[LDA] Y3Sc3FeSb2 (Amm2): volume = 22.7 Å³ per atom
[MACE-MPA-0 (machine-learned potential)] rock-salt CdS (Fm-3m): volume = 20.9 Å³ per atom [measured: CdS (F-43m): volume = 24.81 Å³/atom (diffraction)]
[PBEsol] Ti2CsCP (P4mm): volume = 23.8 Å³ per atom
[revPBE] ZnMg5O6 (C2/m): volume = 10.1 Å³ per atom
[PBEsol] Na6ZnS4 (P63mc): volume = 21.2 Å³ per atom
[SevenNet-l3i5 (machine-learned potential)] zinc-blende SnGe: volume = 28.9 Å³ per atom
[SevenNet-l3i5 (machine-learned potential)] SnGe3O8 (P2): volume = 10.2 Å³ per atom
[PBE] Si2GeN4 (P21/m): volume = 11.4 Å³ per atom
[PET-MAD-S 1.6 (machine-learned potential)] MoHfN2 (P-6m2): volume = 12.6 Å³ per atom
[PET-MAD-S 1.6+D3(BJ) (machine-learned potential)] Ag3Cl2Br (Immm): volume = 21.8 Å³ per atom
[PBE] NiCoSi2 (Pmc21): volume = 11.9 Å³ per atom
[PBE] InGaAsSb (R3m): volume = 30.3 Å³ per atom
[SevenNet-0 (machine-learned potential)] GaAlScInO6 (R3): volume = 10.9 Å³ per atom
[PET-OMat-S (machine-learned potential)] Al6As5P (Cm): volume = 23.1 Å³ per atom
[PBEsol] TaNbV4N6 (Amm2): volume = 9.1 Å³ per atom
[PBE] ZrHfGe2O8 (I-4m2): volume = 12.0 Å³ per atom
[PET-OMAD-S+D3(BJ) (machine-learned potential)] Ga2In3P4As (Imm2): volume = 23.0 Å³ per atom
[Vashishta (force field)] alpha-quartz silicon dioxide: volume = 12.6 Å³ per atom [measured: volume = 12.58 Å³/atom (298 K, diffraction)]
[SevenNet-l3i5+D3(BJ) (machine-learned potential)] thortveitite-type indium disilicate: volume = 12.2 Å³ per atom [measured: volume = 11.89 Å³/atom (300 K, diffraction)]
[LDA] Si5Ge3 (P-43m): volume = 20.3 Å³ per atom
[PBEsol] Fe2SiP (Pmc21): volume = 11.0 Å³ per atom
[PET-OMat-S (machine-learned potential)] dinickel silicide (Fmmm): volume = 10.9 Å³ per atom [measured: Ni2Si (P63/mmc): volume = 10.51 Å³/atom (diffraction)]
[PBE] Mo2C (P-3m1): volume = 12.6 Å³ per atom
[PET-OMat-S+D3(BJ) (machine-learned potential)] Cd2Y2Cs2Te5Se (Amm2): volume = 35.2 Å³ per atom